zircon-type neodymium vanadate | PBE0 (remark: without LO-TO splitting) | highest optical phonon frequency at Γ 924 1/cm [experiment: highest zone-centre phonon = 871 cm⁻¹ (Raman)]
ZrSnS₃ (zirconium tin sulfide) (Pnma, no. 62) | BLYP (remark: it relaxed far from the starting structure) | maximum phonon frequency at Γ with the non-analytical term correction 309 1/cm
rutile-type manganese(II) fluoride, geometry from r2SCAN plus rVV10 nonlocal correlation | HSE06 (remark: on the structure from r²SCAN+rVV10, of the electrons alone, at long wavelengths) | optical refractive index 1.52 | Δn 0.0256 [experiment: refractive index = 1.4 (single crystal, at 6000 nm), size of the birefringence = 0.029 (at 632 nm)]
TlPbI3 (Cmcm) | RPBE | a 4.846 Å | cell length b 16.371 Å | unit-cell edge length c 12.392 Å [experiment: a = 4.625, b = 14.885, c = 11.857 Å (diffraction, on the paper's own axes)]
SmAlO3 (Pnma) | vdW-DF3-opt2 | a 5.303 Å | cell length b 7.484 Å | unit-cell edge length c 5.292 Å [experiment: a = 5.29, b = 7.474, c = 5.291 Å (diffraction, on the paper's own axes)]
zinc-blende CdTe (F-43m) | optB86b-vdW | theoretical band gap 0.6 eV [experiment: band gap = 1.44 eV (298 K)]
Pt₂B (platinum boride) (P6₃/mmc, no. 194) | MACE-MPA-0 (a learned potential that was trained on PBE), at its own relaxed structure and not DFT's | ΔHf -0.2 eV per atom
gadolinium scandate (Pnma, no. 62) | vdW-DF3-opt2 | volume per atom 12 A^3/atom [experiment: volume = 12.47 Å³/atom (diffraction)]
Cd4P2I3 (Pbca) | B3LYP | a 12.992 Å | cell length b 13.358 Å | unit-cell edge length c 13.123 Å [experiment: a = 12.654, b = 12.89, c = 12.725 Å (diffraction, on the paper's own axes)]
neodymium hexaboride (Pm-3m, no. 221) | HSEsol | bulk elastic modulus 187 GPa [experiment: bulk modulus = 205 GPa (single crystal, 200 K, ultrasonic)]
cubic vanadium monoxide | HSEsol | spin moment of vanadium 2.10 μB
spinel manganese ferrite | AM05 | a 8.319 Å [experiment: a = 8.425 Å (ceramic)]